First-principles data

Q: What does HSE06+D3 give for a sheet of SrMg2I6 (C2/m) (2 layers)?
A: The cleaving energy is 0.1 J/m².

Q: What does PBEsol give for an As_S center in rhombohedral SnPb4SSe4 (R3m, No. 160) (1 in 4) (remark: doubtful)?
A: The substitution energy E_sub is 1.3 eV.

Q: What does HSE06 give for Ga2SiSe (I-42d)?
A: The ΔEf is -0.3 eV per atom.

Task: estimate the HSE06 result for a slab cut parallel to the (100) plane of Pt7Rh3 (about 14 Å thick ({110} on the underlying cubic axes), with Pd for the outermost Pt).
Answer: vacuum work function 4.7 eV

Task: estimate the r2SCAN result for the trigonal SnCdPbS3 (11-20) surface (P3m1, No. 156) (6.0 Å film).
Answer: surface formation energy 0.4 J/m²

Task: estimate the r2SCAN result for a neutral Zr-on-Nb antisite in ZrTiNbN3 (C2/c) (36-atom cell).
Answer: mean radial shift ⟨Δr⟩ of the defect's first neighbours (negative if inward) 0.003 angstrom and largest displacement magnitude among host-lattice atoms 0.059 angstrom

Task: estimate the HSE06 result for a neutral H_i center in tetragonal CuBaSi (P4/nmm, No. 129) (24-atom cell, from the pure elements) (remark: doubtful: it includes the strain energy of another functional's geometry).
Answer: formation enthalpy -0.2 eV

Q: What does PET-OMat-S (machine-learned potential) give for tetragonal NiZr4Ge (I422, No. 97)?
A: The atomic volume is 19 Å^3/atom.

Task: estimate the HSE06@PBE result for an atomically thin sheet of Janus SnSSe (P3m1, No. 156) (5 layers).
Answer: calculated energy gap 0.9 eV
In the lab, SnSSe (alloy, P-3m1) shows a band gap of 1.59 eV (nanostructure, diffuse reflectance).

Q: What does HSE06 give for the monoclinic Sn2CaK2S4 (100) surface (C2/m, No. 12) (6.5 Å film)?
A: The mean NN distance is 2.701 angstrom, the separation of the film's two opposite outermost atomic planes is 5.587 angstrom and the smallest interatomic separation is 2.547 angstrom.

Task: estimate the PET-OMat-S (machine-learned potential) result for neutral vanadium on the Ac site in tetragonal VZn2AcN4 (I-42m, No. 121) (32-atom cell, from the pure elements) (remark: doubtful).
Answer: formation enthalpy 3.0 eV

Q: What does r2SCAN+rVV10 give for a neutral Co vacancy in Cs2Pd2CoS4 (Fmmm) (36-atom cell, from the pure elements) (remark: doubtful: it includes the strain energy of another functional's geometry)?
A: The formation enthalpy is 1.8 eV.

Task: estimate the mBEEF result for cubic InNi4Zr (F-43m, No. 216).
Answer: density of states within about 0.4 eV of the Fermi energy 0.789 states/eV per atom

Q: What does HSE06 give for a Co_Si center in hexagonal Nb5Si3 (P63/mcm, No. 193) (1 in 12)?
A: The density of states within about 0.4 eV of the Fermi energy is 0.480 states/eV per atom.

Task: estimate the PET-OMat-S (machine-learned potential) result for tetragonal Sn2InMg7 (I4/mmm, No. 139).
Answer: min. optical phonon freq. at Γ (imag. as negative) 54.32 cm^-1

Q: What does r2SCAN give for monoclinic Ga7Ag2Sr3 (C2/m, No. 12)?
A: The lattice parameter a is 9.927 angstrom, the lattice parameter b is 5.732 angstrom and the c lattice constant is 9.608 angstrom.

Q: What does PBEsol give for the orthorhombic Al5Ru6Ti (010) surface (Cmmm, No. 65) (6.3 Å film)?
A: The vacuum work function is 4.8 eV.

Q: What does PBEsol give for tetragonal PdRb2H2 (I4/mmm, No. 139)?
A: The min. optical phonon freq. at Γ (imag. as negative) is 45.87 cm^-1.

Task: estimate the PET-OMat-S (machine-learned potential) result for the orthorhombic CoSe2 (010) surface (11.4 Å film).
Answer: surface formation energy 0.4 J/m²

Q: What does PBEsol give for a Br_Te center (next to 3 Bi) in a sheet of ScGeBiTe4 (1 in 16) (remark: doubtful)?
A: The vacuum work function is 5.0 eV.

Task: estimate the PBEsol result for tetragonal Rh2CsAs2 (I4/mmm, No. 139).
Answer: density of states within about 0.2 eV of the Fermi energy 0.305 states/eV per atom

Q: What does r2SCAN give for a neutral V_Sb center in rhombohedral AgNa2SbCl6 (R3, No. 146) (40-atom cell)?
A: The calculated widest gap in the density of states around EF is 2.562 eV and the calculated energy gap between occupied and unoccupied states is 0.000 eV.

Q: What does PBEsol give for a F_O center (site 4 of 4) in triclinic W2CuCaO8 (P-1, No. 2) (1 in 32)?
A: The substitution energy E_sub is -1.4 eV.

Task: estimate the PBEsol+DMFT result for tetragonal NiCs2BrCl5 (I4mm, No. 107).
Answer: maximum long-time d-shell magnetic moment in the paramagnetic phase 0.032 μB and maximum equal-time d-shell moment 1.164 μB

Q: What does LDA give for a Bi_Ni center in wolframite-type MoNiO4 (P2/c, No. 13) (1 in 4) (remark: not the ground state)?
A: The total magnetic moment per cell is 5.001 μB and the largest on-site spin moment is 1.357 μB.

Task: estimate the LDA result for the tetragonal PdHf2Ge2 (100) surface (P4/mbm, No. 127) (6.5 Å film).
Answer: density of states within about 0.2 eV of the Fermi energy 0.494 states/eV per atom

Q: What does r2SCAN give for a Cd_In center in monoclinic AlGa2InSb4 (C2, No. 5) (1 in 6)?
A: The lattice parameter a is 8.827 angstrom, the lattice parameter b is 12.52 angstrom, the c lattice constant is 4.408 angstrom, the average distance from the impurity site to the 4 nearest atoms is 2.754 angstrom and the relative variation of the volume per atom is -0.225 %.

Q: What does HSE06 give for a Ti_In center in tetragonal InPO4 (I41/amd, No. 141) (1 in 8) (remark: doubtful)?
A: The calculated widest gap in the density of states around EF is 3.071 eV.
Experimentally, undoped InPO4 (orthorhombic, Cmcm) has a band gap of 4.5 eV.

Task: estimate the r2SCAN result for the (010) surface of In2TiF6 (C2/m) (11.3 Å film).
Answer: CBM depth below vacuum 4.7 eV

Q: What does TM give for the cubic AuPtCaSr (110) surface (F-43m, No. 216) (7.6 Å film) (remark: doubtful)?
A: The density of states within about 0.2 eV of the Fermi energy is 0.380 states/eV per atom.

Q: What does HISS give for the orthorhombic Al4Ni2Ru3Nb (010) surface (Amm2, No. 38) (4.2 Å film)?
A: The calculated energy gap is 0.0 eV.

Q: What does HSE06 give for the tetragonal Ga4InP2As3 (100) surface (I-4m2, No. 119) (8.0 Å film)?
A: The mean NN distance is 2.417 angstrom, the separation of the film's two opposite outermost atomic planes is 6.546 angstrom and the smallest interatomic separation is 2.333 angstrom.